Computed values

We ran r2SCAN on ZnV7O16 (Pm) and found that its ΔEf is -2.5 eV per atom.
When Zr2CS2 (P-3m1) is calculated with r2SCAN, the ΔEf is -1.4 eV per atom.
When Gd5Rh11 (F-43m) is calculated with r2SCAN, the ΔEf is -0.7 eV per atom.
When NaTi7V7O24(SO4) (P1) is calculated with HSE06, the ΔEf is -2.8 eV per atom.
When Mg2Cr8Ir4Pd9Ag (P4/mmm) is calculated with r2SCAN, the ΔEf is -0.3 eV per atom.
We ran r2SCAN+rVV10 on PbHfTi2O8 (C2/c) and found that its ΔEf is -2.9 eV per atom.
When Tc2Fe (I4/mmm) is calculated with OFR2, the ΔEf is 0.1 eV per atom.
When CsBaTa3Ru8In2Sn5 (Pmm2) is calculated with r2SCAN, the ΔEf is -0.3 eV per atom.
We ran r2SCAN+rVV10 on kotulskite (PdTe) and found that its ΔEf is -0.4 eV per atom. Experimentally, it has a formation enthalpy of -37.7 kJ/mol (kotulskite, 298.15 K).
When chalcostibite CuSbS2 is calculated with r2SCAN+D4, the ΔEf is -0.3 eV per atom. Measurements on it find a formation enthalpy of -126.9 kJ/mol (powder, 298 K, EMF with a Cu+ solid electrolyte).
We ran r2SCAN on NaSr15Ir8Ta8O48 (R3) and found that its ΔEf is -2.6 eV per atom.
We ran r2SCAN on Ir8Zn4GaSi3 (Pm-3m) and found that its ΔEf is -0.5 eV per atom.
When Sm2O2(CO3) (C2/c) is calculated with r2SCAN, the ΔEf is -3.1 eV per atom.
We ran r2SCAN+U on Mn3In3TiSbO12 (P1) and found that its ΔEf is -2.1 eV per atom.
We ran r2SCAN on Cu4S3 (P2_12_12) and found that its ΔEf is -0.3 eV per atom.
When NaBa5(BO3)3Te (I4cm) is calculated with HSE06, the ΔEf is -2.7 eV per atom.
When ScHfTi2N4 (P63mc) is calculated with r2SCAN, the ΔEf is -2.0 eV per atom.
We ran r2SCAN on LuTa3Re3Os (R-3m) and found that its ΔEf is -0.3 eV per atom.
We ran r2SCAN on MnSi62S (R3m) and found that its ΔEf is 0.0 eV per atom.
When ordered Ta0.5Nb0.5N (P-6m2) is calculated with r2SCAN, the ΔEf is -1.3 eV per atom.
When Tl2TiF6 (P-3m1) is calculated with PBEsol, the ΔEf is -2.7 eV per atom.
When CdF2 (P4_2/mnm) is calculated with HSE06, the ΔEf is -2.3 eV per atom. In the lab, CdF2 (Fm-3m) shows a formation enthalpy of -690 kJ/mol (298 K).
When Cu3VO4 (Pmn2_1) is calculated with r2SCAN+U, the ΔEf is -1.3 eV per atom.
When Li2Zr3N4 (R-3m) is calculated with r2SCAN, the ΔEf is -1.6 eV per atom.